formula, space group, system, functional, remark, result, expt.
nickel disilicide, Fm3̄m, "(110) face, 3.8 Å thick film", GGA-PBE, -, E_vac − EF 4.39 eV, NiSi2 (Fm-3m): work function 5.03 eV
CsGeBr2Cl, Cm, -, GGA-PBE, -, volume 36.3 Å³ per atom, -
ordered MgSn₀.₅Ge₀.₅O₃, R3, "B_Sn, 1 of 4 replaced", SevenNet-l3i5 (machine-learned potential), -, energy of substitution 1.73 eV, -
Li2ZnSi3, Cm, "Al substituting for Si (next to 6 Li, 1 Si and 3 Zn), 1 in 12", optB88-vdW, doubtful: it includes the strain energy of another functional's geometry, energy of substitution 0.36 eV, -
Y₃Sc₄InN₈, Pm, "V_Sc× (site 3 of 4), pure-element reservoirs, 32-atom supercell", GGA-PBEsol, doubtful: it includes the strain energy of another functional's geometry, formation energy E_f 9.04 eV, -
In4GaAs5, R3m, "(11-20) surface, 4.2 Å film", GGA-PBEsol, -, specific surface energy 0.45 J/m2, -
Ga₂AlSb₃, P3m1, "V_Ga× (site 1 of 2), periodic cell with 24 atoms", GGA-PBE, -, theoretical energy separation between the highest filled and lowest empty states 0.000 eV, -
AlN, F-43m, "(110) surface, 7.8 Å film", SCAN, -, electron affinity 2.99 eV, "AlN (phase not stated): electron affinity 1.9 eV (clean surface, approximate)"
Au₂InSn, Pmn2₁, "(100) face, 6.1 Å thick film", GGA-PBEsol, -, E_vac − EF 4.35 eV, -
strontium disilicide, I4₁/amd, "(110) face, 7.7 Å thick film", SevenNet-l3i5 (machine-learned potential), -, specific surface energy 0.51 J/m2, -
tin disulfide, -, "Se_S in a sheet, 1 of 24 replaced", HSE, -, electron affinity 4.91 eV, -
niobium disulfide, P3̄m1, "2D form, 4-layer slab", rSCAN, -, N(E) within ~0.2 eV of EF 0.540 states/eV per atom, -
cesium triiodide, Pnma, -, r²SCAN, -, lattice parameter a 11.14 Å; lattice parameter b 6.973 Å; lattice constant c 10.30 Å; volumetric mass density 4.265 g/cm³; average nearest-neighbour interatomic distance 3.158 Å; shortest interatomic distance 2.886 Å, "a = 11.09, b = 6.86, c = 9.98 Å (diffraction, on the paper's own axes), density 4.47 g/cm³ (orthorhombic, 298 K)"
ordered Sn₀.₅Ge₀.₅O₂, Pmn2₁, "(100) face, 9.3 Å thick film", SCAN, doubtful: it includes the strain energy of another functional's geometry, specific surface energy 1.98 J/m2, -
RuCoNi, P3m1, "(11-20) surface, 5.2 Å film", GGA-PBE, -, specific surface energy 2.40 J/m2, -
Co₃NiSi₈, Cmmm, "V_Si× (next to 3 Co and 1 Ni), pure-element reservoirs, 24-atom supercell", SevenNet-l3i5 (machine-learned potential), -, formation energy E_f 1.75 eV, -
monoclinic indium monoselenide, -, "2D form, 2-layer slab", HSE06@PBE, -, ionization potential (IP) 5.83 eV, -
lithium hexafluorohafnate, P3̄1m, "Hf_Li×, periodic cell with 27 atoms", GGA-PBE, -, average outward breathing displacement of the defect's nearest neighbours -0.001 Å; maximum atomic displacement in the host lattice 0.931 Å, -
rock-salt cesium chloride, -, "(110) face, 12.2 Å thick film", HSE, -, electron affinity 1.06 eV, -
silica, C2, "As_O (site 3 of 5), 1 of 16 replaced", GGA-PBE, -, M_tot per cell 1 Bohr magnetons; largest local spin magnetic moment μ_spin 0.323 Bohr magnetons, -
TiV₄Si₃, I4/mcm, "(101) face, 8.5 Å thick film", r²SCAN, doubtful: it includes the strain energy of another functional's geometry, specific surface energy 2.15 J/m2, -
diplatinum silicide, P31m, "Ge_Si (9-fold site), 1 of 9 replaced", GGA-PBEsol, -, "lattice parameter a 6.531 Å; lattice constant c 3.527 Å; ⟨dNN⟩ (dopant site, 9-fold coordination) 2.557 Å; volume change per atom 0.786 %", -
In2Al2P3As, Amm2, "neutral As-on-Al antisite (next to 4 P), 32-atom cell", HSE06@PBE, -, theoretical max. energy gap near EF 0.821 eV; theoretical energy separation between the highest filled and lowest empty states 0.821 eV, -
InSb₃Te₆, Cm, "2D form, 1-layer", PBE+D3(BJ), doubtful, electron affinity 4.76 eV, -